Calculated properties

Q: What does r²SCAN+rVV10 give for Bi12SiO20 (space group I23)?
A: The bulk modulus is 70 GPa.
As measured, it has a bulk modulus of 63 GPa (powder, synchrotron X-ray diffraction under pressure).

Q: What does DFT (PBEsol) give for Sr3Pd2Au3 (space group Cmcm)?
A: The bulk modulus is 50 GPa.

Task: estimate the r2SCAN meta-GGA result for Y3Mg2Cu3 (space group P6_3/mcm).
Answer: bulk modulus 58 GPa

Task: estimate the r²SCAN+rVV10 result for RbTbCdTe3 (space group Cmcm).
Answer: bulk modulus 23 GPa

Task: estimate the r²SCAN+rVV10 result for KCuZrS3 (space group Cmcm).
Answer: bulk modulus 47 GPa

Q: What does r2SCAN meta-GGA give for Fe2Pd (space group Fd-3m)?
A: The bulk modulus is 173 GPa.

Q: What does r²SCAN+U give for NaCrO2 (space group P63/mmc)?
A: The bulk modulus is 135 GPa.

Task: estimate the DFT (PBEsol) result for Zr3Al3C5 (space group P6_3/mmc).
Answer: bulk modulus 206 GPa
When it is measured, the bulk modulus is 202 GPa (ceramic).

Q: What does DFT (PBEsol) give for TiNb2C2 (space group R-3m)?
A: The bulk modulus is 236 GPa.

Task: estimate the r2SCAN meta-GGA result for Mn5Ga3 (space group P63/mcm).
Answer: bulk modulus 91 GPa

Task: estimate the r²SCAN+D4 result for Nb2PtTe6 (space group C2/m).
Answer: bulk modulus 30 GPa

Q: What does r²SCAN+rVV10 give for Sr3(BO3)As (space group P6_3/mmc)?
A: The bulk modulus is 61 GPa.

Task: estimate the r2SCAN meta-GGA result for KTi4O8 (space group I4/m).
Answer: bulk modulus 148 GPa

Task: estimate the r2SCAN meta-GGA result for Fe4RhGe (space group P4/mmm).
Answer: bulk modulus 185 GPa

Task: estimate the DFT (PBEsol) result for ZnAl5O8 (space group F-43m).
Answer: bulk modulus 192 GPa

Q: What does r²SCAN+rVV10 give for TaRu2 (space group Pnma)?
A: The bulk modulus is 288 GPa.

Q: What does r2SCAN meta-GGA give for Li2W2O7 (space group P-1)?
A: The bulk modulus is 64 GPa.

Task: estimate the r2SCAN meta-GGA result for Zr6CuBi2 (space group P-62m).
Answer: bulk modulus 110 GPa

Task: estimate the r²SCAN+rVV10 result for Cu2HgSiTe3S (space group Cm).
Answer: bulk modulus 60 GPa

Q: What does r²SCAN+rVV10 give for La3GaO (space group Pm-3m)?
A: The bulk modulus is 75 GPa.

Q: What does r2SCAN meta-GGA give for CdAlSbS (space group Pmn2_1)?
A: The bulk modulus is 55 GPa.

Q: What does r2SCAN meta-GGA give for K3Tl3Bi2 (space group Cmcm)?
A: The bulk modulus is 11 GPa.

Task: estimate the r2SCAN meta-GGA result for Co3InN (space group Pm-3m).
Answer: bulk modulus 214 GPa

Task: estimate the r2SCAN meta-GGA result for TlFeF6 (space group R-3).
Answer: bulk modulus 24 GPa